C4H6CdClN3O3S (P-1): theory against experiment

Volume. Calculations give 10.54 Å³/atom with r2SCAN+rVV10. Measurements give 10.72 Å³/atom (100 K, diffraction).